Simulation summary

LiCl (P63mc) / DFT (r2SCAN) / magnetic moment: 0.00 μ_B/atom
(100) tetragonal ZnBa₂AsN surface (P4/mmm) / r2SCAN+rVV10 / surface energy σ: 0.61 J m-2
tetragonal V₄CuGe₃ (vanadium copper germanide) (I4/mcm) / DFT (LDA) / E_f: -0.33 eV/atom
cubic intermetallic TiPtIn (F-43m) / hybrid DFT (HSE06) / calculated E_g: 0.00 eV
tetragonal CsIr₂Sb₂ (cesium iridium antimonide) (I4/mmm) / DFT (r2SCAN) / volumetric mass density: 9.01 g cm⁻³ / E_compound − E_competing phases: -19 meV atom⁻¹ / cohesive energy: 4.40 eV/atom / density of states at the Fermi level: 0.28 per eV per atom
(101) tetragonal intermetallic Mg₂Pt surface (I4/mcm) / DFT (r2SCAN) / vacuum work function: 3.89 eV
8-nm-thick Ca-doped Al₁Ga₁₈In₁₇N₃₆ / HSE06 configuration-coordinate curves, with band edges from PBE+U shifted to HSE06 / e⁻ capture barrier: 0.276 eV
HF with O=C(O)C(F)(F)C(F)(F)F at 225 °C and 1000 Pa / B3LYP-D3(BJ) (remark: the pressure is the additive's, beside 1,000 Pa of HF) / transition-state energy with the helper on nitride: -0.48 eV / saddle-point energy on oxide with the helper molecule: 0.25 eV
AuCu3-type Pd₃La, interstitial boron atom / DFT (r2SCAN) / single-atom boron binding energy in the host: 0.85 eV / relaxation volume of one B interstitial: 7.5 Å^3 / change in total magnetic moment of the cell on adding one B atom: 0.00 Bohr magnetons
fourfold vacancy in HfO2 at Δμ(O) = −4.33 eV / hybrid DFT (HSE06) / relaxation energy of the first added electron: 1.35 eV / E_bind: 0.000 eV
CdTe containing 10^18 Na atoms/cm³, grown at 900 °C and anion richness 0.25 (0 = anion-poor, 1 = anion-rich) / VASP (PBEsol) / log₁₀ of the hole density in cm⁻³: 13.61 / acceptor binding energy: 0.0498 eV / log₁₀ of the charge carried by compensating defects in e per cm³: 17.93 / supersaturation Δμ: -0.531 eV
UTaO5F (P21/c) / r2SCAN+rVV10 / E_f: -3.23 eV/atom
orthorhombic EuNiGe₂ (europium nickel germanide) (Cmcm) / DFT (r2SCAN) / mean atomic volume: 18.7 Å^3/atom
RaPdP (P-6m2) / DFT (r2SCAN) / E_f: -0.94 eV/atom
VV⁰ defect in cubic SiC at a strain of (+2, +2, −2)% / ΔSCF r2SCAN / 0–0 transition energy: 0.8356 eV
(101) tetragonal intermetallic WPt surface (P4/mmm) / DFT-PBE / surface energy σ: 2.18 J m-2
BaSb2 (Cmcm), (111) surface / DFT-PBE / surface energy σ: 0.23 J m-2
(100) orthorhombic intermetallic PdAu surface (Pmma) / DFT (r2SCAN) / vacuum work function: 5.29 eV
CaPtAl (Pnma) / DFT (r2SCAN) / mean atomic volume: 19.9 Å^3/atom [lab value: volume 19.82 Å³/atom (293 K, diffraction)]
(0001) trigonal TiSrTeO₆ surface (P312), against: Si / HSE06, with the vacuum from r2SCAN+rVV10 / ionisation energy calculated with HSE06: 5.83 eV / EA (HSE06): 1.51 eV
monoclinic Tc₄NiC₂ (technetium nickel carbide) (C2/m) / DFT (r2SCAN) / calculated E_g: 0.00 eV
threefold N in HfO2, 6 nm on 1.28 nm of SiO2 / hybrid DFT (HSE06) / E_bind: 0.000 eV
orthorhombic CuAlSe₂ (copper aluminium diselenide) (Pmc2₁), (010) facet / r2SCAN+rVV10 / ionisation potential from a semi-local functional: 4.89 eV / EA (semi-local DFT): 3.41 eV
OsPt2B2 (P63/mmc) / DFT-PBE / E_f: -0.17 eV/atom
monoclinic RaBeSe₂ (radium beryllium selenide) (C2/c) / r2SCAN+rVV10 / magnetic moment: 0.00 μ_B/atom
NaAlF4 (Cmcm) / DFT (r2SCAN) / E_f: -3.61 eV/atom
monoclinic K₂NaBiBr₆ (potassium sodium bismuth bromide) (P2₁/c) / DFT (r2SCAN) / E_f: -1.52 eV/atom
hexagonal SiSb (P6₃/mmc) / DFT (r2SCAN) / E_f: 0.11 eV/atom
orthorhombic Li₄SiS₄ (lithium orthothiosilicate) (Pnma) / r2SCAN+rVV10 / calculated E_g: 3.67 eV
CaNd2SnC (P4/mmm), (100) surface / RPBE / ΔE_N (RPBE): -1.38 eV
tetragonal Bi₂MgTiO₆ (bismuth magnesium titanate) (I4mm), (112) facet / band alignment in G0W0 (on r2SCAN's bands) / IP (G0W0, most stable surface): 6.61 eV / G0W0 electron affinity: 3.92 eV
Li2TiTeO6 (Pnn2) / r2SCAN+rVV10 / magnetic moment: 0.00 μ_B/atom